monoclinic Si7Ge (space group Cm, No. 8), gallium substitutional on germanium, on 1 of 4 sublattice sites | GGA-PBE | calculated gap between filled and empty levels: 0.000 eV
monoclinic Nb2TaK3O9 (space group Cm, No. 8), nitrogen substitutional on oxygen (site 6 of 6), 11.1% N doping | HSEsol | calculated gap between filled and empty levels: 0.000 eV | net spin moment of the cell: 1 μB | largest spin moment on one atom: 0.593 μB
rhombohedral tungsten disulfide, nanosheet, layer count 3 | PBE+D3(BJ) (remark: doubtful) | ionization potential: 5.0 eV [measured: WS2 (R3m): ionisation energy = 5.74 eV (film, 1 layer)]
tetragonal PWO(001) slab, 6.0 Å slab | PBE0@PBE | ionization potential: 8.4 eV
orthorhombic MoWSe4 (space group Pmmn, No. 59) | GGA-PBE | calculated smallest direct gap: 1.068 eV [measured: MoWSe4 (alloy, P63/mmc): smallest direct gap = 1.56 eV (optical absorption at room temperature)]
monoclinic ZrHfS4 (space group C2/m, No. 12), nanosheet, 1L | GLLB-SC (remark: doubtful) | mean electron mass: 0.54 electron masses
CoFe (space group P21/m), (010) surface, 12.0 Å film | GGA-PBE | net moment: 2.3 μB per atom
monoclinic MoWTe4 (space group C2/m, No. 12) | optB88-vdW | calculated smallest direct gap: 0.898 eV